DFT (PBEsol) predicts that UV2 (Fd-3m, no. 227) has a θD^el of 263.8 K.
r2SCAN meta-GGA predicts that TaAg2 (Immm, no. 71) has a θD^el of 246.2 K.
r2SCAN meta-GGA gives SrSb4 (P21/c) a θD^el of 135.7 K.
r2SCAN meta-GGA predicts that Mg3PbH2 (Cmcm, no. 63) has a θD^el of 301.6 K.
r2SCAN meta-GGA predicts that YNi2TaO6 (R3, no. 146) (using the ScNi2TaO6 cell parameters) has a θD^el of 457.5 K.
r2SCAN meta-GGA predicts that Bi2CN2O2 (P63/mmc, no. 194) has a θD^el of 241.1 K.
HSE06 hybrid DFT predicts that Ti3Nb3Ir2 (Pmm2, no. 25) has a θD^el of 359.9 K.
r2SCAN meta-GGA predicts that Co3PdGe4 (C2/m, no. 12) has a θD^el of 393.4 K.
r2SCAN meta-GGA predicts that TaAu3 (I4/mmm) has a θD^el of 217.6 K.
DFT (PBEsol) predicts that Re5Ga (Cmmm, no. 65) has a θD^el of 280.4 K.
DFT (PBEsol) gives Be2CuScTe4 (I-42m) a θD^el of 202.3 K.
PET-MAD-S 1.6 (machine-learned potential) gives PdSi (Pm-3m, no. 221) (at a pressure of 3 GPa) a θD^el of 277.2 K.
r2SCAN meta-GGA predicts that Ca3Zn2As4 (C2/m, no. 12) has a θD^el of 325.6 K.
DFT (PBEsol) gives AgPt2CoAl4 (Cmmm, no. 65) a θD^el of 306.2 K.
DFT (PBEsol) gives LaPtAl (C2/m, no. 12) (using the LaNiAl cell parameters) a θD^el of 216.7 K.
r2SCAN meta-GGA predicts that Hf4C3S (Cmmm) has a θD^el of 501.9 K.
DFT (PBEsol) predicts that ZnGaSnSb3 (Imm2, no. 44) has a θD^el of 220.5 K.
DFT (PBEsol) gives Mn3Pb (Pm-3m) (remark: not the ground state) a θD^el of 279.4 K.
DFT (PBEsol) predicts that RbTlSc2Te4 (P-6m2, no. 187) has a θD^el of 195.2 K.
r2SCAN meta-GGA gives Heusler TiCo2Ga a θD^el of 510.1 K.
optPBE-vdW gives CsPbSb (P63mc, no. 186) a θD^el of 119.8 K.
DFT (PBEsol) gives Pd8InSn2 (C2/m, no. 12) (using the Au8InSn2 cell parameters) a θD^el of 178.2 K.
BEEF-vdW predicts that KLuTe2 (R-3m, no. 166) has a θD^el of 184.4 K.
EAM (force field) predicts that Fe7Co2Al3 (Cm, no. 8) has a θD^el of 471.9 K.
r2SCAN meta-GGA gives Ti5Ag3 (P4/mmm, no. 123) a θD^el of 347.2 K.
DFT-LDA gives AuAlS2 (P42/m, no. 84) (remark: doubtful: it relaxed to a cell whose proportions differ from the given one's by over 8%) a θD^el of 170.4 K.
BEEF-vdW gives LaPt2Ni (P4/mmm, no. 123) a θD^el of 233.7 K.
DFT (PBEsol) gives TiMoCN (P4/mmm, no. 123) a θD^el of 727.5 K.
HSE06 hybrid DFT predicts that Ca3STe2 (P-3m1, no. 164) has a θD^el of 293.8 K.
DFT (PBEsol) gives InB2P2Sb (P3m1, no. 156) a θD^el of 389.1 K.
DFT (PBEsol) gives LiBa2RuO6 (I4/mmm, no. 139) (using the LiSr2RuO6 cell parameters) a θD^el of 463.8 K.
EAM (force field) predicts that Al2Cu (I4/mmm, no. 139) has a θD^el of 540.8 K. Experiment gives Al2Cu (I4/mcm) a Debye temperature of 402 K (single crystal, from elastic constants, pulse-echo-overlap elastic constants at 4.2 K).